- RhNiCo$_{2}$W$_{2}$ (C2), -0.8% (001) biaxial strain: r2SCAN lattice constant a 4.447 Å, lattice constant b 7.860 Å, lattice constant c 4.499 Å, density 14.31 g/cm³, mean distance to the nearest neighbour 2.558 Å, shortest distance from Co to its first shell of neighbours 2.545 Å
- AlFeNaH$_{6}$ (P312), +1.5% (0001) biaxial strain: HSE06 lattice constant a 4.349 Å, lattice constant c 5.031 Å, density 2.254 g/cm³, mean distance to the nearest neighbour 1.693 Å, shortest distance from Fe to its first shell of neighbours 1.604 Å, longest distance from Fe to its first shell of neighbours 1.604 Å
- RaSb$_{2}$O$_{6}$ (P-31m): HSE06 lattice constant a 5.335 Å, lattice constant c 5.981 Å, density 6.370 g/cm³, mean distance to the nearest neighbour 2.083 Å
- Co2NiIr2Al5 (P1), Cm order: r2SCAN lattice constant a 4.129 Å, lattice constant b 5.067 Å, lattice constant c 6.541 Å, density 9.257 g/cm³, mean distance to the nearest neighbour 2.503 Å
- Pt$_{4}$NbSe$_{8}$Te$_{2}$ (P3m1), +1.6% (0001) biaxial strain: r²SCAN+D3(BJ) lattice constant a 3.792 Å, lattice constant c 27.05 Å, density 8.677 g/cm³, mean distance to the nearest neighbour 2.572 Å, shortest distance from Nb to its first shell of neighbours 2.644 Å, longest distance from Nb to its first shell of neighbours 2.832 Å
- γ-glycine (C2H5NO2) (P31): HSE06+D3 lattice constant a 6.979 Å, lattice constant c 5.449 Å, density 1.627 g/cm³, mean distance to the nearest neighbour 1.118 Å, shortest distance from H to its first shell of neighbours 1.031 Å, longest distance from H to its first shell of neighbours 1.090 Å [experiment: a = 7.011, c = 5.484 Å (153 K, diffraction)]
- L21 Fe$_{2}$MnSi: PBEsol lattice constant a 5.522 Å, density 7.683 g/cm³, mean distance to the nearest neighbour 2.391 Å [experiment: a = 5.685 Å (polycrystal, 295 K, X-ray diffraction)]
- CoIrLu$_{2}$ (P4/mmm), at 2.5 GPa: r2SCAN lattice constant a 4.667 Å, lattice constant c 3.296 Å, density 13.90 g/cm³, mean distance to the nearest neighbour 2.857 Å, shortest distance from Co to its first shell of neighbours 2.857 Å, longest distance from Co to its first shell of neighbours 2.857 Å
- Fe$_{4}$TiMg (F-43m): PBEsol (remark: doubtful) lattice constant a 6.673 Å, density 6.607 g/cm³, mean distance to the nearest neighbour 2.492 Å, shortest distance from Mg to its first shell of neighbours 2.766 Å, longest distance from Mg to its first shell of neighbours 2.889 Å
- Sn$_{3}$Pd$_{2}$Ni$_{6}$Sb (Pmm2), -0.5% strain applied along the [001] axis: r2SCAN lattice constant a 4.335 Å, lattice constant b 5.088 Å, lattice constant c 8.727 Å, density 8.996 g/cm³, mean distance to the nearest neighbour 2.545 Å, shortest distance from Sb to its first shell of neighbours 2.616 Å
- Zn2SeO (P-4m2): HSE06 lattice constant a 3.728 Å, lattice constant c 9.577 Å, density 5.633 g/cm³, mean distance to the nearest neighbour 2.184 Å
- Ni$_{4}$Ti$_{3}$ (I4/mmm): r2SCAN lattice constant a 3.078 Å, lattice constant c 19.11 Å, density 6.941 g/cm³, mean distance to the nearest neighbour 2.491 Å
- Al$_{5}$FeHf (P4/mmm), -3.6% (110) biaxial strain: r2SCAN lattice constant a 4.070 Å, lattice constant c 6.410 Å, density 5.787 g/cm³, mean distance to the nearest neighbour 2.500 Å, shortest distance from Al to its first shell of neighbours 2.387 Å, longest distance from Al to its first shell of neighbours 2.971 Å
- Ti2SnN (P63/mmc), +2% biaxial strain in the (0001) plane: r2SCAN lattice constant a 3.221 Å, lattice constant c 13.26 Å, density 6.369 g/cm³, mean distance to the nearest neighbour 2.330 Å, shortest distance from N to its first shell of neighbours 2.123 Å, longest distance from N to its first shell of neighbours 2.123 Å
- Ga$_{2}$Ag$_{2}$Y (I4/mmm), at 2.5 GPa: r2SCAN lattice constant a 4.224 Å, lattice constant c 10.67 Å, density 7.749 g/cm³, mean distance to the nearest neighbour 2.622 Å, shortest distance from Ag to its first shell of neighbours 2.581 Å, longest distance from Ag to its first shell of neighbours 2.581 Å
- NiPt$_{2}$Zr$_{3}$Ge$_{3}$ (P3m1), -1% (11-20) biaxial strain: HSE06 lattice constant a 4.261 Å, lattice constant c 10.38 Å, density 9.481 g/cm³, mean distance to the nearest neighbour 2.562 Å, shortest distance from Pt to its first shell of neighbours 2.611 Å, longest distance from Pt to its first shell of neighbours 2.660 Å
- BiLuLa$_{3}$Sb$_{3}$ (Amm2), +0.75% (001) biaxial strain: r2SCAN lattice constant a 4.614 Å, lattice constant b 13.04 Å, lattice constant c 9.097 Å, density 7.073 g/cm³, mean distance to the nearest neighbour 3.201 Å, shortest distance from Bi to its first shell of neighbours 3.185 Å
- AlTlCs$_{2}$Cl$_{6}$ (Fm-3m), +0.75% (111) biaxial strain: HSE06 lattice constant a 10.87 Å, density 3.673 g/cm³, mean distance to the nearest neighbour 2.707 Å, shortest distance from Cl to its first shell of neighbours 2.337 Å, longest distance from Cl to its first shell of neighbours 2.337 Å, strain normal to the (111) plane -0.857 %
- VBaS$_{3}$ (Cmc2$_{1}$): PBEsol lattice constant a 6.642 Å, lattice constant b 11.40 Å, lattice constant c 5.502 Å, density 4.537 g/cm³, mean distance to the nearest neighbour 2.453 Å [experiment: a = 6.757, b = 11.487, c = 5.599 Å (diffraction, on the paper's own axes); VBaS3 (hexagonal, P63/mmc): density = 4.28 g/cm³ (X-ray diffraction)]
- MoNb$_{2}$O$_{6}$ (P-31m): r2SCAN lattice constant a 5.105 Å, lattice constant c 4.504 Å, density 6.171 g/cm³, mean distance to the nearest neighbour 2.017 Å
- InCo$_{2}$Ti$_{2}$ (P4/mbm): r2SCAN lattice constant a 7.019 Å, lattice constant c 2.932 Å, density 7.550 g/cm³, mean distance to the nearest neighbour 2.564 Å
- Sr10N4SeS3 (P1): HSE06 lattice constant a 7.423 Å, lattice constant b 7.451 Å, lattice constant c 9.465 Å, density 4.022 g/cm³, mean distance to the nearest neighbour 2.646 Å, shortest distance from S to its first shell of neighbours 2.955 Å
- Fe$_{3}$WSi$_{2}$ (P4/mmm), at 12 GPa: r2SCAN lattice constant a 2.685 Å, lattice constant c 8.875 Å, density 10.58 g/cm³, mean distance to the nearest neighbour 2.355 Å, shortest distance from W to its first shell of neighbours 2.596 Å, longest distance from W to its first shell of neighbours 2.685 Å
- Cd$_{2}$Pb$_{3}$S$_{5}$ (R3m): r²SCAN+rVV10 lattice constant a 4.141 Å, lattice constant c 53.44 Å, density 6.320 g/cm³, mean distance to the nearest neighbour 2.638 Å